At the r²SCAN level, α-lanthanum sulfide shows a cell volume per atom of 25.3 Å³/atom. As measured, it has a volume of 25.78 Å³/atom (diffraction). According to r²SCAN, ThHfPd6 (P63/mmc) has a cell volume per atom of 17.1 Å³/atom.